Calculated properties

Q: What does vdW-DF-cx give for Zn2PbP2 [P-4m2]?
A: The calculated bandgap energy is 0.00 eV.

Task: estimate the PBE result for SnAl2 [P-3m1, No. 164] (on the lattice of GaAl2).
Answer: calculated bandgap energy 0.00 eV

Task: estimate the HSE06@PBE result for NaCl-type sodium iodide (-1.2% biaxial strain in the (001) plane).
Answer: calculated bandgap energy 4.70 eV
As measured, unstrained NaI (Fm-3m) has a band gap of 5.9 eV (at an uncertain temperature).

Q: What does r2SCAN+rVV10 give for Be12V [I4/mmm, No. 139]?
A: The calculated bandgap energy is 0.00 eV.
In experiments on it, the band gap is 0 eV (a metal, no gap).

Task: estimate the HSE06@PBE result for wurtzite beryllium telluride [P6_3mc, No. 186] (+1.5% uniaxial strain along [11-20], other dimensions held).
Answer: calculated bandgap energy 2.69 eV
Experiment gives unstrained BeTe (F-43m) a band gap of 2.8 eV (indirect).

Q: What does TASK give for B3Sb2As [Imm2, No. 44] (+1.5% biaxial strain in the (001) plane, other dimensions held)?
A: The calculated bandgap energy is 0.97 eV.

Task: estimate the LAK result for Bi2Al4O9 [Pbam, No. 55] (-2% biaxial strain in the (001) plane).
Answer: calculated bandgap energy 3.21 eV

Task: estimate the PBE result for MgTaReZn [F-43m].
Answer: calculated bandgap energy 0.00 eV